DFT results

| Formula | Symmetry | System | Theory | Remark | Calculated bandgap energy [eV] | observed |
|---|---|---|---|---|---|---|
| Li4PCl | R-3m | (11-20) surface, 4.2 Å film | PBE0@PBE | - | 3.08 | - |
| MgGeP2 (110) | #122 | 6.2 Å film | DFT-PBEsol | - | 0.52 | bulk MgGeP2 (sphalerite, F-43m): band gap 2.0 eV |
| Cu3Co | #225 | - | DFT-r2SCAN | - | 0.00 | - |
| CrPS4 | C2/m | sheet, 1 layer | HSE03 | doubtful: the run may have ended in a false, metastable or unconverged electronic or spin state | 1.94 | bulk CrPS4 (C2/m): optical gap 1.4 eV (optical absorption edge) |